AuGaS2 (P-6m2), on the lattice of TlGaS2
functional: DFT-LDA
density of states within about 0.2 eV of the Fermi energy: 0.302 states/eV per atom

rutile HfO2 (P4_2/mnm), started as rutile
functional: DFT (PBEsol)
total-energy difference E − E_Pa-3: -104.1 meV atom⁻¹

Zr2SeTe3 (P3m1), on the lattice of Mo2SeTe3
functional: rev-vdW-DF2
density of states within about 0.4 eV of the Fermi energy: 0.880 states/eV per atom

CsCl-type RhFe
functional: DFT (PBE)
total magnetic moment per atom: 2.11 Bohr magnetons per atom
observed: saturation moment per atom 1.85 μB (CsCl-type, polycrystal, 52.0 at.% Rh; high-temperature ferromagnetic phase, extrapolated to 0 K, magnetization)

Rb2BrI (P4/mmm), on the lattice of Cs2BrI
functional: GW (G₀W₀@LDA)
computed bandgap: 5.94 eV

YPbSbI2 (P-6m2)
functional: optB88-vdW
remark: doubtful
hole effective mass m_h* harmonically averaged over directions: 1.101 m₀

Sn3HfO8 (P-4m2)
functional: DFT (PBEsol)
remark: without LO-TO splitting
highest phonon wavenumber at q = 0 (without LO–TO splitting): 701 cm-1

NiCoSi2 (Pmc2_1), +1.5% biaxial strain in the (010) plane
functional: DFT (PBE)
V/N: 12.2 Å³ per atom

NiHg3F8 (Cmcm)
functional: PBE+U
V/N: 15.8 Å³ per atom

MgSiO3 (R32), -2.4% uniaxial strain along [1-100]
functional: DFT (PBE)
lattice parameter along the a axis: 4.818 Å
lattice parameter c: 12.95 Å
ρ_calc: 3.780 g/cm³
avg. NN distance r_NN: 1.840 Å
minimum distance from Si to its nearest neighbors: 1.796 Å
longest Si–neighbour distance in the first coordination sphere: 1.844 Å
observed: unstrained MgSiO3 (orthoenstatite, Pbca): density 3.209 g/cm³

Sn3GeSi2 (P3m1), -1% biaxial strain in the (10-10) plane
functional: DFT (PBE)
lattice parameter c: 10.47 Å
ρ_calc: 4.776 g/cm³
avg. NN distance r_NN: 2.555 Å
minimum distance from Sn to its nearest neighbors: 2.613 Å
longest Sn–neighbour distance in the first coordination sphere: 2.844 Å
out-of-plane strain ε_⊥ for the (10-10) orientation: 0.601 %

Ti2ThO6 (C2/c), -0.5% uniaxial strain along [010]
functional: PET-MAD-S 1.6 (machine-learned potential)
V/N: 12.1 Å³ per atom
observed: unstrained Ti2ThO6 (C2/c): volume 12.07 Å³/atom (diffraction)

β-Sn3N4
functional: DFT (r2SCAN)
computed bandgap: 0.53 eV
observed: Sn3N4 (Fd-3m): band gap 1.6 eV (powder, soft X-ray absorption and emission spectroscopy)

C9Si7 (Pm)
functional: DFT (PBEsol)
ρ_calc: 3.167 g/cm³
avg. NN distance r_NN: 1.769 Å
lattice parameter along the a axis: 4.948 Å
unit-cell parameter b: 2.735 Å
lattice parameter c: 11.93 Å
β (conventional cell): 98.25 degrees

GaMn2CrN (P4/mmm), -3% biaxial strain in the (001) plane
functional: PET-OMat-S (machine-learned potential)
V/N: 10.6 Å³ per atom

SrCo3Mn4O12 (Im-3)
functional: DFT (r2SCAN)
largest single-site spin moment (m_max): 3.520 μB

MgTe3 (P-421m), -2% biaxial strain in the (001) plane
functional: DFT (PBEsol)
remark: without LO-TO splitting
highest phonon wavenumber at q = 0 (without LO–TO splitting): 254 cm-1

YLuSe2F2 (R-3m)
functional: MACE-MPA-0 (machine-learned potential)
V/N: 21.4 Å³ per atom

WN (P6_3mc)
functional: DFT (r2SCAN)
heat of formation: -0.13 eV per atom
observed: WN (δ, WC-type, P-6m2): formation enthalpy -24.5 kJ/mol (298 K)

GeHfCSn (R3m)
functional: rev-vdW-DF2
heat of formation: 0.19 eV per atom

InAg2Au (Fm-3m), at 3 GPa
functional: DFT (PBEsol)
density of states within about 0.2 eV of the Fermi energy: 0.273 states/eV per atom
mean Fermi speed: 13.10 10⁵ m/s

BeK4As2 (R-3m)
functional: DFT-LDA
electron band mass: 0.25 m₀

CuAu-type GaInAs2
functional: WC
V/N: 26.0 Å³ per atom

AlCu2Ni (F-43m), at 1.5 GPa
functional: EAM (force field)
remark: without LO-TO splitting
highest phonon wavenumber at q = 0 (without LO–TO splitting): 286 cm-1

Ge7Si3 (R3m), -1.6% biaxial strain in the (10-10) plane
functional: DFT (PBE)
computed minimum direct band gap: 0.340 eV

GaBiYN3 (P3m1)
functional: DFT-LDA
hole effective mass m_h* harmonically averaged over directions: 0.283 m₀

AlCu3Ni2 (Pm)
functional: PET-OMat-S (machine-learned potential)
minimum optical phonon frequency ω_min at the Γ point (imaginary modes negative): 58.90 cm-1

spinel Cr2CdS4 (Fd-3m), spins alternating (001) planes
functional: DFT (PBE)
computed bandgap: 1.22 eV
observed: Cr2CdS4 (spinel, Fd-3m): optical gap 1.57 eV (absorption edge)

WMoS2Se2 (P-6m2)
functional: PBEsol+D3(BJ)-ATM
remark: without LO-TO splitting
highest phonon wavenumber at q = 0 (without LO–TO splitting): 432 cm-1

Ca2SrF6 (P-3m1), -3.6% biaxial strain in the (0001) plane
functional: PBE+D3(BJ)
computed bandgap: 7.36 eV

Ti2NaCAs (P4mm)
functional: DFT (PBE)
remark: doubtful
density of states within about 0.2 eV of the Fermi energy: 0.424 states/eV per atom

PdPtSe4 (P2_1/c), +3% biaxial strain in the (001) plane
functional: rev-vdW-DF2
lattice parameter along the a axis: 5.962 Å
unit-cell parameter b: 6.102 Å
lattice parameter c: 7.013 Å
ρ_calc: 8.038 g/cm³
avg. NN distance r_NN: 2.484 Å
minimum distance from Se to its nearest neighbors: 2.466 Å